First-principles data

PW91 gives neutral antisite Zr on the Hf sublattice (Zr_Hf) (site 3 of 3) in ZrHf₃O₈ (Pmmm, orthorhombic) (periodic cell with 24 atoms) a calculated largest eigenvalue gap in the neighborhood of the Fermi level of 3.688 eV and a calculated electronic gap between occupied and empty levels of 3.688 eV. DFT (LDA) predicts that a Bi atom occupying a Te lattice site (Bi_Te) in MoSeTe (P6₃mc, hexagonal) (sublattice concentration 1/8) has a calculated largest eigenvalue gap in the neighborhood of the Fermi level of 0.542 eV and a calculated electronic gap between occupied and empty levels of 0.000 eV. DFT-r2SCAN gives GeSi₄ (R3̄m, rhombohedral) a calculated largest eigenvalue gap in the neighborhood of the Fermi level of 0.727 eV and a calculated electronic gap between occupied and empty levels of 0.727 eV. As measured, Si0.8Ge0.2 (alloy, amorphous) has an optical gap of 1.62 eV (film, hydrogenated (a-Si1-xGex:H), glow discharge). DFT-PBEsol predicts that a Pb atom occupying a Cr lattice site (Pb_Cr) in NaLiCr₂F₈ (Immm, orthorhombic) (sublattice concentration 1/6) has a calculated largest eigenvalue gap in the neighborhood of the Fermi level of 1.217 eV and a calculated electronic gap between occupied and empty levels of 0.000 eV. DFT-PBEsol gives Pb2STe (R-3m) a calculated largest eigenvalue gap in the neighborhood of the Fermi level of 0.414 eV and a calculated electronic gap between occupied and empty levels of 0.414 eV. r2SCANh predicts that a neutral Hf vacancy (4-fold site) in Hf3TiO8 (I-42m) (24-atom cell) has a calculated largest eigenvalue gap in the neighborhood of the Fermi level of 4.385 eV and a calculated electronic gap between occupied and empty levels of 0.000 eV. HSE06@PBE gives a Ga atom occupying an In lattice site (Ga_In) in ZnInAlS₄ (R3m, rhombohedral) (sublattice concentration 1/4) (remark: doubtful) a calculated largest eigenvalue gap in the neighborhood of the Fermi level of 2.171 eV. DFT-PBEsol predicts that Ga substituting for Zn in wurtzite ZnS (P63mc) (25% Ga) has a calculated largest eigenvalue gap in the neighborhood of the Fermi level of 0.983 eV and a calculated electronic gap between occupied and empty levels of 0.000 eV. Measurements on undoped ZnS (2H, P63mc) find a band gap of 3.91 eV (2 K, gap at Gamma). DFT-r2SCAN gives Sb substituting for Te in rock-salt PbTe (Fm-3m) (1 in 16) a calculated largest eigenvalue gap in the neighborhood of the Fermi level of 0.859 eV and a calculated electronic gap between occupied and empty levels of 0.000 eV. Measurements on undoped PbTe (NaCl type, Fm-3m) find a band gap of 0.29 eV (at L). r2SCAN0 predicts that a neutral Cd vacancy in zinc-blende CdSe (F-43m) (32-atom cell) (remark: doubtful: differences from other cells or methods may come from unequal k-meshes, smearings or other settings) has a calculated largest eigenvalue gap in the neighborhood of the Fermi level of 1.348 eV, a calculated electronic gap between occupied and empty levels of 0.693 eV, a net μ_spin per cell of 2 μB and a maximum spin magnetic moment on a single atom of 0.208 μB. When undoped CdSe (sphalerite, F-43m) is measured, the band gap is 1.7 eV (300 K, direct). DFT (LDA) predicts that a Ti atom occupying a Sb lattice site (Ti_Sb) (site 2 of 4) in Sb₄S₅Se (P1, triclinic) (sublattice concentration 1/12) has a calculated largest eigenvalue gap in the neighborhood of the Fermi level of 0.452 eV and a calculated electronic gap between occupied and empty levels of 0.000 eV. HSE06@PBE gives neutral antisite Sn on the Pb sublattice (Sn_Pb) (site 1 of 2) in Pb₄SnTe₅ (C2/m, monoclinic) (periodic cell with 30 atoms) a calculated largest eigenvalue gap in the neighborhood of the Fermi level of 0.674 eV and a calculated electronic gap between occupied and empty levels of 0.674 eV. In the lab, Pb0.8Sn0.2Te (alloy, Fm-3m) shows a band gap of 0.21 eV (300 K, p-type, electrolyte contact, near-surface region, capacitance-voltage extrapolation). DFT-r2SCAN predicts that an O atom occupying a N lattice site (O_N) (next to 6 Al) in Al₃GaN₄ (Pm3̄m, cubic) (sublattice concentration 1/16) has a calculated largest eigenvalue gap in the neighborhood of the Fermi level of 2.283 eV and a calculated electronic gap between occupied and empty levels of 0.000 eV. When Al3GaN4 (alloy, P63mc) is measured, the band gap is 5.2 eV (film, doped, 295 K, photoluminescence). DFT-HSE06 predicts that neutral interstitial N (Nᵢ) in w-BN (periodic cell with 36 atoms) has a calculated largest eigenvalue gap in the neighborhood of the Fermi level of 3.005 eV, a calculated electronic gap between occupied and empty levels of 1.234 eV, a net μ_spin per cell of 1 μB and a maximum spin magnetic moment on a single atom of 0.331 μB. In experiments on undoped BN (hexagonal, P63/mmc), the band gap is 6.4 eV (approximate). DFT-PBE gives a Bi atom occupying a Ti lattice site (Bi_Ti) (site 2 of 2) in TiO₂ (Cmmm, orthorhombic) (+3% biaxial strain in the (110) plane, 1/8 doping) a calculated largest eigenvalue gap in the neighborhood of the Fermi level of 0.401 eV and a calculated electronic gap between occupied and empty levels of 0.000 eV. As measured, undoped TiO2 (anatase, I41/amd) has a band gap of 3.2 eV (bulk value). DFT-HSE06 predicts that a Sb atom occupying a Se lattice site (Sb_Se) (site 1 of 4) in Mo₄Se₄TeS₃ (Cm, monoclinic) (sublattice concentration 1/8) has a calculated largest eigenvalue gap in the neighborhood of the Fermi level of 0.705 eV and a calculated electronic gap between occupied and empty levels of 0.000 eV.